Bi3Se4 (space group R-3m), Ga substituting for Bi (site 2 of 2), 1 in 12 by r2SCAN+rVV10 → density of states within about 0.4 eV of the Fermi energy 0.290 states/eV per atom
Zr2S3Se (space group C2/m), sheet, 1 layer by HSE03 → E_vac − E_VBM 6.58 eV [lab value: ZrS1.5Se0.5 (alloy, P-3m1): ionisation energy = 6.74 eV ((001) face, photoemission threshold)]
Pb2CdS2Se (space group P1) by HISS → theoretical E_g 1.70 eV
TaNbWRu (space group F4̄3m) by r2SCAN meta-GGA → mean Fermi velocity ⟨v_F⟩ 3.953 10⁵ m/s
FeRh2Pt (space group P4/mmm), neutral Fe vacancy, 32-atom cell, from the pure elements by r2SCAN+rVV10 → formation enthalpy 2.46 eV
Fe₃As (0001) (space group P6₃/mmc), slab thickness = 6.3 Å by r2SCAN meta-GGA → DOS spin polarization near E_F -49.90 %, largest local magnetic moment (spin contribution) 3.054 Bohr magnetons
Ti₄ZnGeC₂ (space group P6̄m2), B-for-C substitution, 1 out of 8 by DFT (PBEsol) → density of states within about 0.4 eV of the Fermi energy 0.540 states/eV per atom
Al₂AsSb (space group I4̄2d) by MACE-MPA-0 (machine-learned potential) → C44 39.64 GPa, polycrystalline Poisson's ratio ν (Hill average) 0.295, Vickers hardness H_V from an empirical formula 4.404 GPa